DFT results

Within r²SCAN, Sc₆SbS₄ (#63) is found to have a formation enthalpy of -1.8 eV per atom.
Within r²SCAN+rVV10, ScSbTe₃ (#15) is found to have a formation enthalpy of -0.8 eV per atom.
LuScSb₂ (#166) was studied in r²SCAN, where its formation enthalpy equals -1.2 eV per atom.
LiCuInI₃ (#63) was studied in vdW-DF3-opt2, where its formation enthalpy equals -0.6 eV per atom.
Within r²SCAN+rVV10, In₂BrCl₂ (#123) is found to have a formation enthalpy of -1.0 eV per atom.
HfTiO₄ (#15) was studied in r²SCAN, where its formation enthalpy equals -3.6 eV per atom. As measured, HfTiO4 (orthorhombic alpha-PbO2 type, disordered, Pbcn) has a formation enthalpy of -2034 kJ/mol, or -3.513 eV/atom (powder, 298 K, oxide-melt solution calorimetry with tabulated oxide enthalpies).
Within r²SCAN, β-PbO is found to have a formation enthalpy of -1.2 eV per atom. Measurements on it find a formation enthalpy of -217.3 kJ/mol (massicot, 298 K).
Within r²SCAN, AuInSiTe₄ (#5) is found to have a formation enthalpy of -0.2 eV per atom.
Within r²SCAN, MgCuP (#216) is found to have a formation enthalpy of -0.5 eV per atom.
Within r²SCAN, Cs₂GaP (#69) is found to have a formation enthalpy of -0.4 eV per atom.
Ti₅B₄C₃ (#65) was studied in r²SCAN, where its formation enthalpy equals -0.9 eV per atom.
Within r²SCAN+rVV10, W₂TeSeS₂ (#38) is found to have a formation enthalpy of -0.6 eV per atom.
BeAl₂SiO₆ (#2) was studied in r²SCAN, where its formation enthalpy equals -3.1 eV per atom.
Within r²SCAN+D4, LuIr₃Te₂ (#164) is found to have a formation enthalpy of 0.0 eV per atom.
Bi3Rh3O11 (Pn-3) was studied in r²SCAN, where its formation enthalpy equals -1.1 eV per atom.
AgAlGeSe₄ (#82) was studied in r²SCAN, where its formation enthalpy equals -0.6 eV per atom.